Calculated properties

* TeO2 (space group No. 5), +1.5% isotropic strain within the (100) plane: LDA computed smallest direct gap 2.987 eV; vs measured: unstrained TeO2 (alpha-TeO2 (paratellurite), P41212): smallest direct gap 3.79 eV (powder, diffuse reflectance spectroscopy)
* MoN (space group No. 194), ε_[0001] = +1.5%, uniaxial: r²SCAN volume 10.1 Å³/atom; vs measured: unstrained MoN (P63mc): volume 10.01 Å³/atom (diffraction)
* SnH4 (space group No. 217): HSE06+D3 computed band gap 6.99 eV
* Ti2Ge (space group No. 139): r²SCAN energy of formation -0.64 eV/atom